Calculated properties

formula & symmetry & case & functional & theoretical band gap Eg [eV] & experimental value \\
\hline
(0 1 0) ordered Cd₀.₅Zn₀.₅Se surface & Pmc2₁ & film thickness 14.4 Å & PBEsol+U & 1.34 & bulk Cd0.5Zn0.5Se (alloy, F-43m): band gap = 2.1 eV (experimental value quoted from Adachi's 2009 compilation) \\
germanium (Ge) & - & (1 1 1) facet, 19.7-Å-thick slab passivated with hydrogen & WC & 0.22 & - \\
Ga4CO4 & Cmc21 & - & DFT (PBE) & 2.85 & - \\
MgHgZnTe₃ (magnesium mercury zinc telluride) & Imm2 & (1 0 0) facet, film thickness 6.7 Å & HSE06@PBE & 2.03 & - \\
SiGe & P-6m2 & (11-20) surface, 5.9 Å film, hydrogen-capped & DFT (PBE) & 1.94 & Si0.5Ge0.5 (alloy, amorphous): optical gap = 1.43 eV (film, hydrogenated a-Si,Ge:H, about 50 at.% Ge, magnetron sputtered, Tauc plot) \\
(0 0 1) CoNiGeSi surface & P2₁ & film thickness 4.6 Å & DFT (PBE) & 0.00 & - \\
(0 0 1) tetragonal copper(I) sulfide surface & - & film thickness 13.0 Å & hybrid DFT (HSE06) & 2.08 & bulk Cu2S (chalcocite, P21/c): band gap = 1.2 eV (direct) \\
BaSrHfPbO₆ & Pmmm & - & DFT (PBEsol) & 1.68 & - \\
ordered InAl₀.₅Ga₀.₅O₃ & Cm & - & PBE0@PBE & 3.69 & - \\
InGaAl₄N₆ (indium gallium aluminum nitride) & Cm & - & r²SCANh & 3.52 & - \\
Al3PAs2 & Imm2 & - & PW91 & 1.50 & - \\
ordered YSc₂Al₀.₅Ga₀.₅N₄ & P1 & - & HSEsol & 1.52 & - \\
B2 RhAl & Pm-3m & (110) surface, 17.0 Å film & DFT (r2SCAN) & 0.00 & - \\
YLuAl₂O₆ (yttrium lutetium aluminum oxide) & R32 & - & DFT (r2SCAN) & 5.93 & - \\
Ta₃Nb₂WC₆ (tantalum niobium tungsten carbide) & P6̄2m & - & DFT (PBEsol) & 0.00 & - \\
(101̄0) hexagonal lithium phosphide surface & - & film thickness 3.6 Å & DFT (PBE) & 0.93 & - \\